According to r2SCAN meta-GGA, hexagonal Sc10As3Se3 (P-62m) has a volume per atom of 19.3 A^3/atom.
At the r²SCAN+D4 level, triclinic HgGe15Si16S48 (P1) shows a volume per atom of 23.4 A^3/atom.
According to r2SCAN meta-GGA, CuAl2AsSe2 (I-4m2) has a volume per atom of 22.0 A^3/atom.
According to r2SCAN meta-GGA, Zn2V2O7 (Fd-3m) has a volume per atom of 10.2 A^3/atom. In the lab, Zn2V2O7 (C2/m) shows a volume of 12.71 Å³/atom (diffraction).
At the r2SCAN meta-GGA level, monoclinic chromium diphosphide (C2/m) shows a volume per atom of 12.5 A^3/atom.
At the r²SCAN+U level, orthorhombic Ca2CrO4 (Pbca) shows a volume per atom of 11.8 A^3/atom.
At the r2SCAN meta-GGA level, orthorhombic Sc36Ru24Zn12C (Fmm2) (spin-unpolarized) shows a volume per atom of 17.0 A^3/atom.
At the r²SCAN+rVV10 level, cubic Li2MgSi (P-43m) shows a volume per atom of 15.9 A^3/atom.
At the r2SCAN meta-GGA level, orthorhombic Na3La2(BO3)3 (Amm2) shows a volume per atom of 12.5 A^3/atom.
According to r2SCAN meta-GGA, monoclinic HfNbC2 (C2/m) has a volume per atom of 11.8 A^3/atom.
At the HSE06 hybrid DFT level, orthorhombic Lu3SbO7 (Cmcm) shows a volume per atom of 12.7 A^3/atom.
At the r2SCAN meta-GGA level, monoclinic BaPdZn (P2_1/m) (spin-unpolarized) shows a volume per atom of 25.7 A^3/atom.
At the vdW-DF-cx level, triclinic SbTeSe2 (P1) shows a volume per atom of 29.5 A^3/atom.
According to r²SCAN0, rhombohedral Pd8Pt7WF48 (R-3) has a volume per atom of 13.2 A^3/atom.
According to HSEsol, monoclinic ZrNbO4F (Cc) has a volume per atom of 12.4 A^3/atom.
According to r²SCAN+rVV10, orthorhombic CaIrSn (Pnma) has a volume per atom of 21.5 A^3/atom.
According to r²SCAN+rVV10, monoclinic InZr2Te4 (P2/m) has a volume per atom of 33.0 A^3/atom.
At the r²SCAN+rVV10 level, tetragonal Sc5Cu4Ag (P4/mmm) shows a volume per atom of 17.3 A^3/atom.
According to PBE0, monoclinic Ca3MgTi8F40 (Cm) has a volume per atom of 15.3 A^3/atom.
According to r2SCAN meta-GGA, orthorhombic Hf2Rh5Sn (Pbam) has a volume per atom of 15.8 A^3/atom.
At the r2SCAN meta-GGA level, monoclinic As2TeSe2 (P2_1/c) shows a volume per atom of 29.6 A^3/atom.
According to r²SCAN+U, AgV(SO4)2 (C2/m) has a volume per atom of 12.8 A^3/atom.
According to r2SCAN meta-GGA, ZrCoGe3 (Cmmm) has a volume per atom of 16.5 A^3/atom.
According to r²SCAN+rVV10, RbBiCdTe3 (Cmcm) has a volume per atom of 35.7 A^3/atom.
At the r²SCAN+rVV10 level, tetragonal AgInSiSe4 (I-4) shows a volume per atom of 25.4 A^3/atom.
According to r2SCAN meta-GGA, trigonal SrZrTeO6 (P312) has a volume per atom of 14.9 A^3/atom.
At the r2SCAN meta-GGA level, orthorhombic Ta3Nb2B6 (Cmmm) shows a volume per atom of 10.7 A^3/atom.
According to r²SCAN+rVV10, cubic MgHg3S4 (P-43m) has a volume per atom of 24.8 A^3/atom.
At the r2SCAN meta-GGA level, hexagonal Zr3Ir2In3 (P-62m) shows a volume per atom of 20.1 A^3/atom.
According to r2SCAN meta-GGA, hexagonal KInMo6S6 (P-6) has a volume per atom of 21.1 A^3/atom.
At the r2SCAN meta-GGA level, orthorhombic CaYSi2 (Pmma) shows a volume per atom of 22.5 A^3/atom.
According to r2SCAN meta-GGA, B2 FeCo (Pm-3m) has a volume per atom of 11.4 A^3/atom. In the lab, it shows a volume of 11.66 Å³/atom (diffraction).